Calculated properties

compound	space group	system	method	remark	result	lab value
(1 1 0)-oriented Zn₂SO surface	P4/mmm, #123	film 9.5 angstroms in thickness	GGA-PBE	doubtful: it includes the strain energy of another functional's geometry	surface energy -0.27 J/m2	-
(0 1 0)-oriented TaNbP₂ surface	Pc, #7	film 4.7 angstroms in thickness	PET-OMAD-S (machine-learned potential)	-	surface energy 2.31 J/m2	-
Cd₂SeTe	P3m1, #156	neutral selenium vacancy, supercell of 36 atoms	HSE06@PBE	-	calculated widest gap near the Fermi level 1.415 eV; calculated gap between filled and empty levels 1.415 eV	-
Rb₄Au₇Sn₂	R3̄m, #166	-	GGA-PBEsol	-	volume 29.8 Å³/atom	volume 29.88 Å³/atom (diffraction)
CuCd₂ScS₄	I4̄2m, #121	-	GGA-PBEsol	-	formation energy -0.89 eV/atom	-
ZnCdSSe	I2₁2₁2₁, #24	-	Stillinger-Weber (force field)	-	energy of mixing from Cd2SSe and Zn2SSe in the P-4m2 structure 9.672 meV/atom	-
(0 0 1)-oriented tetragonal scheelite BVO surface	-	film 5.8 angstroms in thickness	PBE+U	-	electron affinity 4.32 eV	-
InGaAl₂O₆	Cm, #8	neutral oxygen interstitial, supercell of 30 atoms	LAK	-	calculated widest gap near the Fermi level 3.737 eV; calculated gap between filled and empty levels 3.737 eV	-
Pd4SeS7	R3	-	PET-OMat-S (machine-learned potential)	-	volume 18.0 Å³/atom	-
(112̄0)-oriented wurtzite gallium arsenide surface	P6₃mc, #186	film 6.0 angstroms in thickness	Tersoff (force field)	-	surface energy 0.92 J/m2	GaAs (zinc-blende, F-43m): surface energy 0.86 J/m² ((110) face)
nickel monosilicide	Pmmn, #59	substitutional zinc impurity at the nickel site, 1/16 substitution	SevenNet-0 (machine-learned potential)	doubtful: it relaxed to a cell whose proportions differ from the given one's by over 8%	substitution energy 1.69 eV	-
Ti₂AgCu	P4mm, #99	-	GGA-PBEsol	-	density of states within about 0.2 eV of the Fermi level 0.579 states/eV per atom; mean Fermi velocity 3.740 10⁵ m/s; shear modulus (Hill average) 61.87 GPa; Young's modulus (Hill average) 161.7 GPa; elastic constant C11 187.1 GPa; elastic constant C12 111.0 GPa	-
As₂Se₂S	-	atomically thin sheet	WC	-	ionization potential 5.62 eV	-
(0 0 1)-oriented rock-salt niobium monocarbide surface	Fm3̄m, #225	film 4.5 angstroms in thickness	GGA-PBE	-	density of states within about 0.2 eV of the Fermi level 0.379 states/eV per atom	-
WMoS2Se2	P3m1	As substituting for Se (site 1 of 4), 1 in 16	PBE+D3(BJ)	-	calculated widest gap near the Fermi level 0.498 eV; calculated gap between filled and empty levels 0.000 eV	WMoS2Se2 (alloy, P63/mmc): optical gap 1.74 eV (nanostructure, UV-Vis absorbance)
BaSnS₂	-	slab model of the (010) surface, t ≈ 12 Å, outermost Ba atoms replaced with Sr	r2SCAN+rVV10	-	ionization potential 4.20 eV	-
TaNb₃S₄Se₄	P3m1, #156	substitutional vanadium impurity at the niobium site (site 2 of 3), 1/9 substitution	optB88-vdW	-	net spin moment of the cell 1.495 μB; largest spin moment on one atom 0.879 μB	-
zinc-blende ZnS	F4̄3m, #216	substitutional chlorine impurity at the sulfur site, 1/16 substitution	r²SCAN	-	substitution energy 2.06 eV	-
orthorhombic cadmium metastannate	-	substitutional gallium impurity at the cadmium site, 1/8 substitution	GGA-PBEsol	-	substitution energy -0.44 eV	-
(1 0 1)-oriented MnFe surface	P4/mmm, #123	film 11.9 angstroms in thickness	WC	doubtful	density of states within about 0.2 eV of the Fermi level 1.323 states/eV per atom	-
(112̄0)-oriented Sc₂In surface	P6₃/mmc, #194	film 7.6 angstroms in thickness	PBE+D2	-	density of states within about 0.2 eV of the Fermi level 1.419 states/eV per atom	-
Cd₂SSe	P6₃mc, #186	-	GGA-PBEsol	-	calculated smallest direct gap 0.637 eV	-
Ga2AlP2As	P3m1	-	GGA-PBEsol	doubtful	electron effective mass 0.36 m_e	-
HfVO4	-	(010) film, about 13 Å thick ({110} on the underlying tetragonal axes), with Se for the outermost O	DFT-LDA	-	magnetic moment 0.18 μB/atom	-
(112̄0)-oriented WMoC surface	R3m, #160	film 4.5 angstroms in thickness	optB88-vdW	-	work function 4.28 eV	-
Co₄NiSi₁₀	C2/m, #12	neutral silicon interstitial, 45-site supercell, all Δμ = 0 relative to the elemental phases	r²SCAN	-	formation energy 2.82 eV	-
Bi₂Se₂Te	-	atomically thin sheet	PBE0@PBE	-	electron affinity 4.44 eV	-
YNi2Si2	I4/mmm	(100) surface, 7.9 Å film	GGA-PBEsol	-	surface energy 2.02 J/m2	-
HfTiNb₂O₈	C222, #21	-	GGA-PBE	-	magnetic moment 0.10 μB/atom	-
(101̄0)-oriented wurtzite cadmium sulphide surface	-	film 14.3 angstroms in thickness	GGA-PBE	-	ionization potential 5.91 eV	CdS (P63mc): ionisation energy 7.26 eV (photoemission)
Sn₂Si₄C₃Ge₃	Pmm2, #25	neutral antisite carbon on the tin sublattice, 24-site supercell, all Δμ = 0 relative to the elemental phases	GGA-PBEsol	-	formation energy 3.55 eV	-
AlBNP	P6̄m2, #187	-	DFT-LDA	-	calculated widest gap near the Fermi level 0.301 eV; calculated gap between filled and empty levels 0.301 eV	-